DFT results

| Compound | Symmetry | System | measured | Method | Remark | Result |
|---|---|---|---|---|---|---|
| HGaO2 | Pnnm | - | HGaO2 (Pnma): formation enthalpy -705.1 kJ/mol (powder, from solubility measurements and heat-capacity entropy) | MACE-MPA-0 (machine-learned potential) | - | heat of formation -1.70 eV/atom |
| TaW4Ru3 | Cmmm | on the lattice of TaW4Mo3 | - | revTPSS | - | density of states N(E) averaged over approximately EF ± 0.2 eV 1.217 states/eV per atom |
| ordered W0.5Mo0.5Se0.75S0.25Te | - | two-dimensional (2D) nanosheet, +1.5% biaxial strain in its plane | - | PBEsol | doubtful | CBM depth below vacuum 4.48 eV |
| BiFeO3 | R3c | spins ferromagnetic | - | r2SCAN | doubtful: it includes the strain energy of another functional's geometry | heat of formation -1.35 eV/atom |